How well do first-principles methods describe LiYGa4 (P-6m2)?

Volume
- expt.: 18.48 Å³/atom (diffraction)
- calculated, SevenNet-0 (machine-learned potential): 18.83 Å³/atom
- calculated, r2SCAN meta-GGA: 18.42 Å³/atom
- calculated, DFT (PBE): 18.84 Å³/atom
- calculated, r2SCAN+rVV10: 18.19 Å³/atom

Lattice constant c
- expt.: 6.872 Å (diffraction)
- calculated, DFT (PBE): 6.901 Å
- calculated, r2SCAN meta-GGA: 6.908 Å

Lattice constant a
- expt.: 4.317 Å (diffraction)
- calculated, DFT (PBE): 4.365 Å
- calculated, r2SCAN meta-GGA: 4.292 Å